Calculated properties

La2PtRu3 [R-3m] | WC | average DOS within approximately ±0.2 eV of the Fermi level 0.737 states/eV per atom
Cu3InPd2 [P-62m] | rSCAN | average DOS within approximately ±0.2 eV of the Fermi level 0.349 states/eV per atom
AuRu [P-3m1] | hybrid DFT (HSE06) | average DOS within approximately ±0.2 eV of the Fermi level 0.524 states/eV per atom | ⟨vF⟩ 6.906 10⁵ m/s | Voigt–Reuss–Hill shear modulus 66.76 GPa | VRH-averaged elastic modulus E 180.5 GPa | C11 411.5 GPa | C12 171.5 GPa
GaMg2Sn [I4/mmm] | WC | average DOS within approximately ±0.2 eV of the Fermi level 0.438 states/eV per atom | ⟨vF⟩ 11.59 10⁵ m/s
AgAl2NiRu [I4mm], biaxially strained by +1.5% in the (001) plane | v2-sregTM | average DOS within approximately ±0.2 eV of the Fermi level 0.401 states/eV per atom
NiAs-type VP [P63/mmc], started as NiAs type | MS2 | average DOS within approximately ±0.2 eV of the Fermi level 0.564 states/eV per atom
body-centered cubic Ba | hybrid DFT (HSE06) | average DOS within approximately ±0.2 eV of the Fermi level 1.098 states/eV per atom | ⟨vF⟩ 4.171 10⁵ m/s
Mo3N4Ta [P-3m1] | hybrid DFT (HSE06) | average DOS within approximately ±0.2 eV of the Fermi level 0.273 states/eV per atom | Voigt–Reuss–Hill shear modulus 247.9 GPa | VRH-averaged elastic modulus E 613.1 GPa | C11 677.2 GPa | C12 235.9 GPa | C13 211.9 GPa
HfNZr [Pmn2_1] | hybrid DFT (HSE06) | average DOS within approximately ±0.2 eV of the Fermi level 0.314 states/eV per atom
NiPTa [P-6m2] | HISS | average DOS within approximately ±0.2 eV of the Fermi level 0.135 states/eV per atom
Al3CoY2 [Cm] | DFT (r2SCAN) | average DOS within approximately ±0.2 eV of the Fermi level 0.745 states/eV per atom | unscreened plasma energy averaged over polarisation directions 3.261 eV | product of resistivity and electron mean free path, averaged over directions 16.11 10⁻¹⁶ Ω m²
AuPd2Sn [P4/mmm], lattice fixed to that of AuAg2Sn | HSE12+SOC | average DOS within approximately ±0.2 eV of the Fermi level 0.382 states/eV per atom | ⟨vF⟩ 6.724 10⁵ m/s
Ba2Ir2RhAuB4 [C222] | vdW-DF3-opt2 | average DOS within approximately ±0.2 eV of the Fermi level 0.355 states/eV per atom
CuHfZn2 [F-43m] | DFT (r2SCAN) | average DOS within approximately ±0.2 eV of the Fermi level 0.304 states/eV per atom | ⟨vF⟩ 7.681 10⁵ m/s | unscreened plasma energy averaged over polarisation directions 5.747 eV | product of resistivity and electron mean free path, averaged over directions 11.81 10⁻¹⁶ Ω m²
MgMoRh2 [P4/mmm] | HISS | average DOS within approximately ±0.2 eV of the Fermi level 0.506 states/eV per atom
Au4PdSr [P-6m2] | LDA (VWN) | average DOS within approximately ±0.2 eV of the Fermi level 0.269 states/eV per atom
CoFe2 [P-3m1], biaxially strained by +1.5% in the (0001) plane | DFT-PBEsol | average DOS within approximately ±0.2 eV of the Fermi level 0.447 states/eV per atom | spin polarisation in the vicinity of the Fermi level -15.15 % | max. atomic spin moment ms 2.710 μ_B | strain energy per atom 7.133 meV per atom | mean in-plane stress (negative in compression) 6.711 GPa
CMo2N2Nb2 [Imm2] | optB86b-vdW | average DOS within approximately ±0.2 eV of the Fermi level 0.452 states/eV per atom
CrNiV4 [P4/mmm] | LDA (VWN) | average DOS within approximately ±0.2 eV of the Fermi level 1.299 states/eV per atom
Ga3Y [Pm-3m], lattice fixed to that of YAl3 | SCAN | average DOS within approximately ±0.2 eV of the Fermi level 0.393 states/eV per atom | ⟨vF⟩ 7.951 10⁵ m/s
CuFeSb [P4/nmm] | HISS | average DOS within approximately ±0.2 eV of the Fermi level 0.206 states/eV per atom | spin polarisation in the vicinity of the Fermi level 21.69 % | max. atomic spin moment ms 3.077 μ_B [experiment: ordered moment = 1.5 μB (for Fe, neutron powder diffraction)]
Ti3Zr [Cmcm] | hybrid DFT (HSE06) | average DOS within approximately ±0.2 eV of the Fermi level 0.620 states/eV per atom
Ir3Rh [Pm-3m] | hybrid DFT (HSE06) | average DOS within approximately ±0.2 eV of the Fermi level 0.745 states/eV per atom | ⟨vF⟩ 7.498 10⁵ m/s
BiGa4NP2 [Pmm2] | r²SCAN+rVV10 | average DOS within approximately ±0.2 eV of the Fermi level 0.203 states/eV per atom
CN2Ru3 [Amm2] | LAK | average DOS within approximately ±0.2 eV of the Fermi level 0.565 states/eV per atom
SiTi [P4/mmm] | AM05 (remark: doubtful) | average DOS within approximately ±0.2 eV of the Fermi level 0.528 states/eV per atom
Al4Mg [I4/m] | rMS-RPBEl | average DOS within approximately ±0.2 eV of the Fermi level 0.413 states/eV per atom
Y4Sc2C3 [C2/m] | optPBE-vdW | average DOS within approximately ±0.2 eV of the Fermi level 0.904 states/eV per atom
CaSbY [P4/nmm], lattice fixed to that of CaScSb | hybrid DFT (HSE06) | average DOS within approximately ±0.2 eV of the Fermi level 0.218 states/eV per atom
Mg4AuCu [I422] | BLYP | average DOS within approximately ±0.2 eV of the Fermi level 0.366 states/eV per atom
LaPtNiGa [R3m] | r²SCAN+rVV10 | average DOS within approximately ±0.2 eV of the Fermi level 0.593 states/eV per atom | ⟨vF⟩ 4.781 10⁵ m/s
AsAu2Ni2P [P4mm] | MS-PBEl | average DOS within approximately ±0.2 eV of the Fermi level 0.588 states/eV per atom